First-principles data

Within r²SCAN, NiAuAg6In4 (Cm) is found to have a density of electronic states g(E) within roughly 0.4 eV on either side of the Fermi level of 0.328 states/eV per atom.
Within PW91, Fe3AlH (Pm-3m) (antiferromagnetic order between adjacent (111) planes) is found to have a density of electronic states g(E) within roughly 0.4 eV on either side of the Fermi level of 0.964 states/eV per atom and a maximum local spin moment of 1.572 μ_B.
Experiment gives ScMn6Sn6 (P6/mmm) an ordered moment of 2.15 μB (for Mn, roughly, at 2 K, by neutron diffraction). Within PBEsol, ScMn6Sn6 (P6/mmm) is found to have a density of electronic states g(E) within roughly 0.4 eV on either side of the Fermi level of 0.583 states/eV per atom, a spin polarisation near the Fermi level of -13.24 % and a maximum local spin moment of 2.259 μ_B.
ordered NbTi0.5Hf0.5O4 (Pmmm) was studied in LAK, where its density of electronic states g(E) within roughly 0.4 eV on either side of the Fermi level equals 0.281 states/eV per atom, its spin polarisation near the Fermi level equals 69.88 % and its maximum local spin moment equals 0.744 μ_B.